First-principles data

Formula  Space group  System  Functional  Remark  Volume [Å^3/atom]  measured
Ta6PtAg  Pm-3  -  mBEEF  -  16.9  -
As$_{2}$Se$_{3}$  P$\bar{3}$m1  -  vdW-DF2  -  27.1  As2Se3 (P21/c): volume 25.62 Å³/atom (diffraction)
CuMgNaSe$_{2}$  P2/c  -  r²SCAN+SOC  -  23.6  -
Ba$_{2}$F$_{6}$Mg  P$\bar{3}$m1  -  DFT (PBEsol)  -  14.0  -
Cr3MnIn2  P4mm  -  DFT (PBEsol)  doubtful  14.6  -
HRbS  Cmcm  under 6 GPa  AM05  -  19.3  -
ordered In$_{0.6}$Al$_{0.4}$As$_{0.6}$Sb$_{0.4}$  R3m  -  MACE-MPA-0 (machine-learned potential)  -  29.6  -
rock-salt ZrN  Fm-3m  -  DFT (PBEsol)  -  11.8  volume 11.99 Å³/atom (diffraction)
FeGa$_{5}$La  P4/mmm  -  TM  not the ground state; doubtful  18.1  -
ordered Ta$_{3}$Se$_{0.5}$S$_{0.5}$  Pm$\bar{3}$  -  HSE06 hybrid DFT  -  16.7  -
SiTe$_{2}$  I$\bar{4}$2d  -  DFT (PBEsol)  -  32.4  -
As$_{4}$CdGeIn$_{2}$  I$\bar{4}$2m  -  HISS+SOC  -  26.3  -
Cd3Hg2S5  I-4m2  -  DFT (PBEsol)  -  25.0  -
FeIr2Al3  P4/mmm  -  HISS  -  12.5  -
Cl$_{4}$CsMgRb  I4mm  -  vdW-DF2  -  31.7  -
ordered Ga$_{0.6}$Al$_{0.4}$P$_{0.4}$Sb$_{0.6}$  R3m  (0001) in-plane biaxial strain of -0.5%  HSE06 hybrid DFT  -  25.2  -